First-principles data

Q: What does DFT-PBE give for Ti₂CdMgO₆ (#146) (uniaxial strain ∥ [1-100]: +2.4%)?
A: The lattice constant c is 14.38 Å, the density is 4.776 g/cm³, the mean distance to the nearest neighbour is 1.941 Å, the shortest distance from Cd to its first shell of neighbours is 2.221 Å, the longest distance from Cd to its first shell of neighbours is 2.493 Å and the mean transverse strain is -0.750 %.

In experiments on unstrained LiTaO3 (R3c), a = 5.153, c = 13.767 Å (powder XRD). In experiments on unstrained LiTaO3 (trigonal, R3c), the density is 7.45 g/cm³ (single crystal, 298 K).
Q: What does DFT-PBEsol give for ferroelectric lithium metatantalate (uniaxial strain ∥ [11-20]: -0.5%)?
A: The lattice constant c is 13.80 Å, the density is 7.465 g/cm³, the mean distance to the nearest neighbour is 1.942 Å, the shortest distance from O to its first shell of neighbours is 1.920 Å, the longest distance from O to its first shell of neighbours is 2.286 Å and the mean transverse strain is 0.103 %.

Task: estimate the DFT (LDA) result for Sn₂Cd₂SSe₃ (#160) (-1% (10-10) biaxial strain).
Answer: lattice constant c 38.55 Å, density 6.630 g/cm³, mean distance to the nearest neighbour 2.791 Å, shortest distance from Cd to its first shell of neighbours 2.708 Å, longest distance from Cd to its first shell of neighbours 2.826 Å and strain normal to the (10-10) plane 1.016 %

When unstrained NaNbO3 (orthorhombic, Pbcm) is measured, the density is 4.55 g/cm³. When unstrained NaNbO3 (phase II, tetragonal, P4/mbm) is measured, a = 5.564, c = 3.943 Å (873 K).
Q: What does DFT-PBEsol give for tetragonal NaNbO3 (P4/mbm) (-0.5% biaxial strain in the (100) plane)?
A: The lattice constant c is 3.933 Å, the density is 4.624 g/cm³, the mean distance to the nearest neighbour is 2.075 Å, the shortest distance from Nb to its first shell of neighbours is 1.967 Å, the longest distance from Nb to its first shell of neighbours is 1.978 Å and the strain normal to the (100) plane is 0.281 %.

In the lab, unstrained PbTiO3 (tetragonal perovskite, P4mm) shows a = 3.904, c = 4.152 Å (300 K).
Task: estimate the DFT-PBEsol result for macedonite (lead(II) titanate) (uniaxial strain ∥ [110]: +3%) (remark: doubtful).
Answer: lattice constant c 4.051 Å and mean transverse strain -1.619 %

Q: What does DFT-r2SCAN give for CuAu-I-type GaSb₀.₅As₀.₅ (+2.25% (100) biaxial strain)?
A: The lattice constant c is 6.035 Å, the density is 5.243 g/cm³, the mean distance to the nearest neighbour is 2.551 Å, the shortest distance from As to its first shell of neighbours is 2.512 Å, the longest distance from As to its first shell of neighbours is 2.544 Å and the strain normal to the (100) plane is -1.034 %.

Q: What does DFT-PBEsol give for WCaBa₂S₆ (#87) (+3% (100) biaxial strain)?
A: The lattice constant c is 10.56 Å, the density is 4.578 g/cm³, the mean distance to the nearest neighbour is 2.568 Å, the shortest distance from Ba to its first shell of neighbours is 3.152 Å, the longest distance from Ba to its first shell of neighbours is 3.553 Å and the strain normal to the (100) plane is -2.898 %.

Q: What does DFT-PBE give for ordered Si₀.₅Ge₀.₅ (#187) (+1.6% (10-10) biaxial strain)?
A: The lattice constant c is 13.27 Å, the density is 3.698 g/cm³, the mean distance to the nearest neighbour is 2.433 Å, the shortest distance from Si to its first shell of neighbours is 2.409 Å, the longest distance from Si to its first shell of neighbours is 2.472 Å and the strain normal to the (10-10) plane is -0.777 %.

Task: estimate the DFT-PBEsol result for HfTiSrBaO₆ (#82) (+1% (110) biaxial strain).
Answer: lattice constant c 8.152 Å, density 6.882 g/cm³, mean distance to the nearest neighbour 2.136 Å, shortest distance from Ti to its first shell of neighbours 1.952 Å, longest distance from Ti to its first shell of neighbours 2.005 Å and strain normal to the (110) plane -0.597 %

Q: What does PBE+D3(BJ) give for ordered HfS₁.₅Se₀.₅ (#156) (remark: doubtful)?
A: The lattice constant c is 11.70 Å.

Task: estimate the DFT-PBEsol result for ZnCd₂MgO₄ (#156) (+1.2% (10-10) biaxial strain).
Answer: lattice constant c 11.34 Å, density 5.582 g/cm³, mean distance to the nearest neighbour 2.046 Å, shortest distance from Mg to its first shell of neighbours 1.975 Å, longest distance from Mg to its first shell of neighbours 2.039 Å and strain normal to the (10-10) plane -1.523 %

Q: What does DFT-PBEsol give for InKClBr (#99) (+1% (100) biaxial strain)?
A: The lattice constant c is 7.770 Å, the density is 3.952 g/cm³, the mean distance to the nearest neighbour is 3.255 Å, the shortest distance from In to its first shell of neighbours is 3.319 Å, the longest distance from In to its first shell of neighbours is 4.054 Å and the strain normal to the (100) plane is -0.575 %.

Experimentally, unstrained BiBa2SbO6 (R-3) has a = 6.057, c = 14.781 Å (diffraction).
Q: What does DFT-PBEsol give for rhombohedral double perovskite BiBa₂SbO₆ (+0.8% (10-10) biaxial strain)?
A: The lattice constant c is 14.74 Å, the density is 7.470 g/cm³, the mean distance to the nearest neighbour is 2.176 Å, the shortest distance from Bi to its first shell of neighbours is 2.314 Å, the longest distance from Bi to its first shell of neighbours is 2.320 Å and the strain normal to the (10-10) plane is -1.329 %.

Q: What does DFT (LDA) give for Mo₂ZrN₃ (#182) (-2.4% (11-20) biaxial strain)?
A: The lattice constant c is 5.567 Å, the density is 8.906 g/cm³, the mean distance to the nearest neighbour is 2.147 Å, the shortest distance from Mo to its first shell of neighbours is 2.125 Å, the longest distance from Mo to its first shell of neighbours is 2.212 Å and the strain normal to the (11-20) plane is 2.510 %.

Experimentally, unstrained TiRb3F7 (K3SiF7 type, P4/mbm) has a = 8.202, c = 5.979 Å. Experimentally, unstrained TiRb3F7 (phase not stated) has a density of 3.63 g/cm³.
Q: What does DFT-PBE give for TiRb₃F₇ (#127) (uniaxial strain ∥ [100]: -1%)?
A: The lattice constant c is 6.053 Å, the density is 3.501 g/cm³, the mean distance to the nearest neighbour is 2.264 Å, the shortest distance from Rb to its first shell of neighbours is 2.826 Å, the longest distance from Rb to its first shell of neighbours is 3.127 Å and the mean transverse strain is 0.345 %.

Q: What does DFT-PBE give for ordered Ta₀.₅Nb₀.₅C (#187) (uniaxial strain ∥ [11-20]: +1%)?
A: The lattice constant c is 4.433 Å, the density is 9.373 g/cm³, the mean distance to the nearest neighbour is 2.139 Å, the shortest distance from Nb to its first shell of neighbours is 2.139 Å, the longest distance from Nb to its first shell of neighbours is 2.217 Å and the mean transverse strain is -0.529 %.

Q: What does DFT-PBEsol give for CsRbPb2Sn2O7 (P3) (+3% uniaxial strain along [1-100]) (remark: doubtful: the cells may differ in a second way, such as a distortion that only some of them made, so their differences needn't come from the stated change)?
A: The lattice constant c is 8.566 Å, the density is 5.685 g/cm³, the mean distance to the nearest neighbour is 2.152 Å, the shortest distance from Sn to its first shell of neighbours is 1.951 Å, the longest distance from Sn to its first shell of neighbours is 1.981 Å and the mean transverse strain is -1.456 %.

Task: estimate the DFT-PBE result for Co2CS (Pmn21) (-1% biaxial strain in the (010) plane) (remark: doubtful).
Answer: lattice constant c 5.164 Å

Q: What does DFT-PBE give for GaInPAs (#160) (uniaxial strain ∥ [11-20]: +0.75%)?
A: The lattice constant c is 20.25 Å, the density is 4.786 g/cm³, the mean distance to the nearest neighbour is 2.461 Å, the shortest distance from In to its first shell of neighbours is 2.556 Å, the longest distance from In to its first shell of neighbours is 2.672 Å and the mean transverse strain is -0.183 %.

Q: What does DFT-PBE give for Zr₂GeSiO₈ (#82) (-1.5% (110) biaxial strain)?
A: The lattice constant c is 10.50 Å, the density is 5.556 g/cm³, the mean distance to the nearest neighbour is 1.793 Å, the shortest distance from Si to its first shell of neighbours is 1.664 Å, the longest distance from Si to its first shell of neighbours is 1.676 Å and the strain normal to the (110) plane is 1.266 %.

Measurements on unstrained WSi2 (C11b, I4/mmm) find a density of 9.9 g/cm³. Measurements on unstrained WSi2 (body-centered tetragonal, I4/mmm) find a = 3.22, c = 7.87 Å (X-ray diffraction).
Q: What does DFT-PBE give for tetragonal tungsten silicide (uniaxial strain ∥ [100]: -0.75%)?
A: The lattice constant c is 7.877 Å, the density is 9.759 g/cm³, the mean distance to the nearest neighbour is 2.614 Å, the shortest distance from Si to its first shell of neighbours is 2.609 Å, the longest distance from Si to its first shell of neighbours is 2.637 Å and the mean transverse strain is 0.146 %.

Q: What does DFT-PBEsol give for ScIn2AlO6 (R3) (+3% uniaxial strain along [1-100])?
A: The lattice constant c is 13.88 Å, the density is 5.816 g/cm³, the mean distance to the nearest neighbour is 1.987 Å, the shortest distance from In to its first shell of neighbours is 2.107 Å, the longest distance from In to its first shell of neighbours is 2.326 Å and the mean transverse strain is -0.954 %.

Q: What does DFT-PBEsol give for Zr₂LaKO₆ (#121) (+1.5% (100) biaxial strain)?
A: The lattice constant c is 8.516 Å, the density is 5.451 g/cm³, the mean distance to the nearest neighbour is 2.203 Å, the shortest distance from O to its first shell of neighbours is 2.089 Å, the longest distance from O to its first shell of neighbours is 2.139 Å and the strain normal to the (100) plane is -1.360 %.

In the lab, unstrained SiO2 (high tridymite, P63/mmc) shows a density of 2.2 g/cm³ (given as specific gravity). In the lab, unstrained SiO2 (tridymite, P63/mmc) shows a = 5.046, c = 8.256 Å.
Task: estimate the DFT-r2SCAN result for beta-tridymite SiO2 (P63/mmc) (+2.4% uniaxial strain along [11-20]).
Answer: lattice constant c 8.500 Å, density 1.953 g/cm³, mean distance to the nearest neighbour 1.606 Å, shortest distance from O to its first shell of neighbours 1.603 Å, longest distance from O to its first shell of neighbours 1.611 Å and mean transverse strain -0.803 %